Calculated properties

At the DFT (PBE) level, the (11-20) surface of LuCuS2 [P3m1] (3.8 Å film) shows an electron affinity of 2.9 eV.

According to SCAN, an atomically thin sheet of 2H-MoTe2 [P63/mmc] (layer count 2) has an electron affinity of 3.9 eV. In the lab, MoTe2 (P63/mmc) shows an electron affinity of 4.14 eV (film, 5.6 nm, UPS valence edge combined with the Tauc gap).